First-principles data

| Compound | Space group | Case | Method | Result | lab value |
|---|---|---|---|---|---|
| Mg2Cd3Zn3O8 | P3m1 | +2.4% uniaxial strain along [0001], other dimensions held | MACE-MPA-0 (machine-learned potential) | ΔE vs. the undeformed cell 4.281 meV per atom; applied uniaxial stress (σ > 0 for tension) 4.069 GPa | - |
| Ge2Se3Sn | C2/m | +2.25% (010) biaxial strain | DFT-PBE | unit-cell edge length a 21.76 Å; b-axis lattice constant 4.051 Å; cell length c 7.296 Å; D_calc 5.483 g/cc; mean distance to the closest neighbouring atom 2.817 Å; distance from tin to the closest atom in its first coordination shell 2.889 Å | - |
| zinc-blende AlN | - | - | DFT-PBE | static ε_r 9 | AlN (F-43m): static permittivity 8.07 (film, from the ellipsometric dielectric function) |
| CdGe2N4Sn | Cm | - | DFT-PBEsol | calculated E_g 0.2 eV | - |
| C5Si4Sn | R3m | +3.6% (11-20) biaxial strain | GFN1-xTB (tight binding) | hole effective mass (harmonic mean over directions) 1.127 m_0; ΔE vs. the undeformed cell 39.02 meV per atom; average in-plane normal stress (+ tensile, − compressive) 14.18 GPa | - |
| BiBrO | Pnma | +2.25% (001) biaxial strain | DFT-r2SCAN | wavenumber of the lowest-lying optical phonon at the Brillouin zone centre (negative if imaginary) 27.05 cm⁻¹; average ε_∞ 5.594; mean long-wavelength refractive index 2.365 | BiBrO (layered BiBrO, P4/nmm): refractive index 2.2 (nanostructure, at 1550 nm, in the basal plane, spectral ellipsometry) |
| MgZnHf2O6 | R3 | - | SevenNet-0+D3(BJ) (machine-learned potential) | enthalpy of formation -3.0 eV per atom | - |
| BaCaO6Ti2 | Pm | - | DFT (LDA) | enthalpy of formation -3.5 eV per atom | - |